First-principles data

| crystal | space group | system | theory | remark | result | experimental value |
|---|---|---|---|---|---|---|
| KTaAs$_2$ (potassium tantalum arsenide) | I$\bar{4}$2d, no. 122 | (001) biaxial strain, ε$_∥$ = +1.6%, ε$_⊥$ = 0 | DD-r²SCANH | - | theoretical lowest direct bandgap 1.141 eV | - |
| AuZn$_3$ intermetallic | Pm$\bar{3}$m, no. 221 | in the unit cell of AuNi$_3$ | HISS | - | theoretical energy band gap 0.00 eV | unstrained AuZn3 (primitive cubic, Pm-3n): band gap = 0 eV (a metal, no gap) |
| 3R-MoSe2 | R3m | - | rVV10 | without LO-TO splitting | highest optical phonon frequency at Γ 327 1/cm | MoSe2 (bilayer, P63/mmc): highest zone-centre phonon = 354 cm⁻¹ (few layers, 2 layers, 4 K, near-resonant Raman) |
| La2O3 | R-3c | - | HSE | - | theoretical energy band gap 5.24 eV | La2O3 (P-3m1): band gap = 5.7 eV |
| O$_7$Sb$_2$Sr$_2$ weberite | - | - | r²SCAN | - | frequency of the lowest Γ-point optical mode (negative values denote imaginary frequencies) 60.39 1/cm; ε$_∞$ (isotropic average) 3.696; directionally averaged long-wavelength refractive index 1.922 | - |
| BeHSbSr | P3m1, no. 156 | - | AM05 | - | frequency of the lowest Γ-point optical mode (negative values denote imaginary frequencies) 124.1 1/cm; ε$_∞$ (isotropic average) 9.982; directionally averaged long-wavelength refractive index 3.159; birefringence (n$_e$ − n$_o$) -0.323 | - |
| BeMgSi2As4 | I-42m | - | PET-OMAD-S (machine-learned potential) | - | volume per atom 20.9 Å3/atom | - |
| AsAuCuO$_4$ | I$\bar{4}$, no. 82 | - | GGA-PBEsol | - | density of states N(E) averaged over approximately E$_F$ ± 0.2 eV 0.420 states/eV per atom | - |